When the cobalt rhenium chloride CoReCl<sub>6</sub> in P312 is calculated with r2SCAN+U+rVV10, the largest site-resolved magnetic moment is 2.66 Bohr magnetons and the volume magnetization μ<sub>0M</sub> is 0.00 T.
We ran r2SCAN meta-GGA on the zirconium rhenium nickel boride ZrReNi<sub>2</sub>B<sub>2</sub> in Cmmm and found that its ΔE<sub>f</sub> is -0.5 eV atom⁻¹.
We ran r2SCAN meta-GGA on titanium monohydride (TiH) in P4/nmm and found that its ΔE<sub>f</sub> is -0.4 eV atom⁻¹.
When the Gd-Ga compound GdGa<sub>2</sub> in I4<sub>1</sub>/amd is calculated with r2SCAN meta-GGA, the cell volume per atom is 21 Å3/atom. Experimentally, GdGa2 (P6/mmm) has a volume of 21.30 Å³/atom (diffraction).
When the strontium bismuth telluride Sr<sub>3</sub>Bi<sub>2</sub>Te<sub>3</sub> in Pmn2<sub>1</sub> is calculated with r2SCAN+rVV10, the density is 6.00 g cm⁻³, the decomposition energy (negative if stable) is 48 meV atom⁻¹, the atomization energy per atom is 3.79 eV atom⁻¹ and the electronic density of states at the Fermi level N(E<sub>F</sub>) is 0.00 per eV per atom.
When the neptunium platinum silicide Np<sub>2</sub>Pt<sub>3</sub>Si<sub>4</sub> in P2<sub>1</sub>/c is calculated with r2SCAN meta-GGA (remark: the magnetic order is undecided), the largest site-resolved magnetic moment is 3.65 Bohr magnetons, the volume magnetization μ<sub>0M</sub> is 0.59 T, the modulus of the electron spin polarization P(E<sub>F</sub>) is 29 % and the energetic preference for ferromagnetism over the lowest-lying alternative ordering is 4 meV per magnetic atom.
When the lutetium vanadium oxide LuVO<sub>3</sub> in R-3 is calculated with r2SCAN meta-GGA, the ΔE<sub>f</sub> is -3.2 eV atom⁻¹.
We ran r2SCAN meta-GGA on the lithium iron chromium sulfide Li<sub>2</sub>FeCrS<sub>4</sub> in P2/m and found that its cell volume per atom is 16 Å3/atom.
When Bi2Hg2Te3 in P-3m1 is calculated with r2SCAN+rVV10, the magnetic moment per atom is 0.0 μB per atom.
When the Ca-La-Al compound CaLaAl<sub>4</sub> in F-43m is calculated with r2SCAN meta-GGA, the ΔE<sub>f</sub> is -0.4 eV atom⁻¹.
We ran AFQMC on cohesion (with the RPA's size correction) on lithium metaborate (LiBO<sub>2</sub>) in I-42d and found that its cohesive energy from auxiliary-field quantum Monte Carlo is 5.92 eV atom⁻¹ and its correlation fraction of the cohesive energy (E<sub>coh</sub>^corr/E<sub>coh</sub>) is 28 %.
We ran r2SCAN meta-GGA on the Cs-Hg-Sn compound Cs<sub>2</sub>HgSn in P-62m and found that its ΔE<sub>f</sub> is -0.2 eV atom⁻¹.
We ran HSE06 hybrid DFT on Hf<sub>4</sub>O<sub>5</sub>S<sub>3</sub> in R3 and found that its calculated band gap is 4.2 eV.
We ran an independent-particle absorption spectrum (PBEsol, shifted to HSE06's gap) on the lead mercury fluoride Pb<sub>2</sub>HgF<sub>6</sub> in P31c (gap: HSE06, wavelength: 589, thickness: 500) and found that its calculated energy of the absorption threshold above the fundamental gap is 0.33 eV, its index of refraction n for 589 nm light is 1.97 and its double refraction for 589 nm light is 0.020.
When FeNiSi2 in P21 is calculated with r2SCAN meta-GGA, the density is 6.59 g cm⁻³, the decomposition energy (negative if stable) is -4 meV atom⁻¹, the atomization energy per atom is 5.05 eV atom⁻¹ and the electronic density of states at the Fermi level N(E<sub>F</sub>) is 0.10 per eV per atom.
When BaTh2S4 in I-42d is calculated with r2SCAN meta-GGA, the cell volume per atom is 24 Å3/atom.
When Ac2NiMnO6 in Fm-3m is calculated with PBE+U, the largest site-resolved magnetic moment is 2.83 Bohr magnetons, the volume magnetization μ<sub>0M</sub> is 0.47 T and the energetic preference for ferromagnetism over the lowest-lying alternative ordering is 48 meV per magnetic atom.
When the silver chromium fluoride AgCrF<sub>5</sub> in C2/c is calculated with r2SCAN meta-GGA, the calculated band gap is 0.3 eV.
When the magnesium platinum phosphide MgPt<sub>5</sub>P in P4/mmm is calculated with r2SCAN meta-GGA, the cell volume per atom is 15 Å3/atom.
We ran r2SCAN+U+rVV10 on the cesium sodium chromium fluoride Cs<sub>2</sub>NaCrF<sub>5</sub> in I4/mmm and found that its density is 4.47 g cm⁻³ and its decomposition energy (negative if stable) is 69 meV atom⁻¹.
We ran r2SCAN+U+rVV10 on manganese(III) oxide (Mn<sub>2</sub>O<sub>3</sub>) in Fdd2 and found that its cell volume per atom is 10 Å3/atom. When Mn2O3 (Ia-3) is measured, the volume is 10.44 Å³/atom (diffraction).
We ran DFT (PBE) on Zr2MnCo4Sn in I41/amd and found that its largest site-resolved magnetic moment is 3.38 Bohr magnetons, its volume magnetization μ<sub>0M</sub> is 0.69 T, its modulus of the electron spin polarization P(E<sub>F</sub>) is 93 % and its energetic preference for ferromagnetism over the lowest-lying alternative ordering is 90 meV per magnetic atom.
When AlSr<sub>3</sub>O<sub>4</sub>F in I4/mcm is calculated with HSE06 hybrid DFT, the calculated band gap is 5.9 eV.
When BaAlBO4 in R3c is calculated with r2SCAN meta-GGA, the ΔE<sub>f</sub> is -3.1 eV atom⁻¹.